Simulation summary

| compound | symmetry | case | theory | remark | result | observed |
|---|---|---|---|---|---|---|
| Pb2SSe | R-3m | (11-20) surface, 6.4 Å film | DFT-LDA | - | work function 4.62 eV | - |
| GaScAl2O6 | P21/c | - | r2SCAN meta-GGA | - | atomic volume 9.8 A^3/atom | - |
| Pt4GeSi3 | Pmn21 | neutral Ge-site vacancy, 32 atoms per supercell | DFT (PBEsol) | - | electronic density of states near the Fermi level (within about 0.4 eV) 0.239 states/eV per atom | - |
| FeTi2S4 | C2/m | - | DFT (PBE) | - | electronic density of states near the Fermi level (within about 0.2 eV) 0.549 states/eV per atom | - |
| Si5Ge3 | P-43m | - | r2SCAN meta-GGA | - | calculated largest E_g near the Fermi energy 0.697 eV; calculated HOMO-LUMO gap 0.697 eV | - |
| PtMg2 | Fm-3m | substitutional Sn on the Mg site, on 1 of 16 sublattice sites | DFT (PBE) | - | cell parameter a 6.296 Å; average distance from the dopant site to its 4 nearest neighbors 2.705 Å; relative variation of the volume per atom 0.866 % | - |
| (11-20) Ca2NI surface | R-3m | thickness t = 7.5 Å | DFT (PBEsol) | - | VBM depth below vacuum 3.49 eV | - |
| zirconium ditelluride (ZrTe2) | P-3m1 | neutral interstitial H atom, 27 atoms per supercell | DFT-LDA | - | electronic density of states near the Fermi level (within about 0.4 eV) 0.359 states/eV per atom | - |
| Cu2Sb | P4/nmm | (001) surface, 18.4 Å film | DFT (PBEsol) | doubtful: it includes the strain energy of another functional's geometry | surface energy per unit area 0.66 J m⁻² | - |
| Sc2Sb2S3Te3 | - | freestanding sheet | DFT (PBEsol) | doubtful | VBM depth below vacuum 5.64 eV | - |
| Ru5Si3 | Pbam | (100) surface, 7.8 Å film | DFT-LDA | - | electronic density of states near the Fermi level (within about 0.2 eV) 0.862 states/eV per atom | - |
| HfZr2Nb3N6 | Pm | neutral interstitial H atom, 24 atoms per supercell, pure elements as reference | DFT (PBEsol) | - | E_form 0.49 eV | - |
| InGaAl2P4 | Pm | neutral antisite P on the Ga sublattice, 32 atoms per supercell, pure elements as reference | DFT (PBEsol) | - | E_form 2.40 eV | - |
| (0001) Zr3C2 surface | R-3c | thickness t = 5.4 Å | DFT (PBEsol) | - | electronic density of states near the Fermi level (within about 0.4 eV) 0.969 states/eV per atom | - |
| KAgO | I4/mmm | - | DFT-LDA | - | atomic volume 20.4 A^3/atom | volume 22.40 Å³/atom (diffraction) |
| monoclinic GaAlO3 | C2/m | neutral O vacancy (next to 1 Al and 3 Ga), 30-atom cell, from the pure elements | r²SCAN+D3(BJ) | - | E_form 6.48 eV | - |
| Ga5AlSb2As4 | P1 | - | MACE-MPA-0+D3(BJ) (machine-learned potential) | - | speed of sound (longitudinal, polycrystalline) 4.494 km/s; speed of sound (shear waves, polycrystal) 2.422 km/s; Debye temperature from elastic wave velocities 276.8 K | - |
| (100) Fe3Ni2 surface | C2/m | thickness t = 17.0 Å | AM05 | - | electronic density of states near the Fermi level (within about 0.2 eV) 1.110 states/eV per atom; spin polarisation in the vicinity of the Fermi level -52.52 %; maximum site-projected spin moment 2.639 μB | - |
| (11-20) SnCdTe2 surface | R-3m | thickness t = 4.4 Å | DFT-LDA | - | VBM depth below vacuum 5.11 eV | - |
| SnGeH | - | freestanding sheet | DFT (PBE) | - | cell parameter a 4.388 Å; b 6.206 Å; separation of the outermost nuclei along the surface normal 9.359 Å | - |
| Ba4SeS7 | P1 | - | PBE0 | doubtful: it includes the strain energy of another functional's geometry | ΔH_mix relative to BaSe2 (C2/c) and BaS2 (C2/c) 6.070 meV atom⁻¹ | - |
| (100) Te2Se surface | C2 | thickness t = 10.8 Å | r2SCAN meta-GGA | - | calculated direct gap E_g,dir 0.754 eV | - |
| vanadium nitride (VN) | P63/mmc | substitutional Al on the vanadium site, on 1 of 18 sublattice sites | DFT (PBE) | - | cell parameter a 2.769 Å; lattice parameter c 5.253 Å; average distance from the dopant site to its 6 nearest neighbors 2.046 Å; relative variation of the volume per atom 0.434 % | - |
| niobium gallium carbide (Nb2GaC) | P63/mmc | - | MACE-MPA-0 (machine-learned potential) | - | atomic volume 14.8 A^3/atom | - |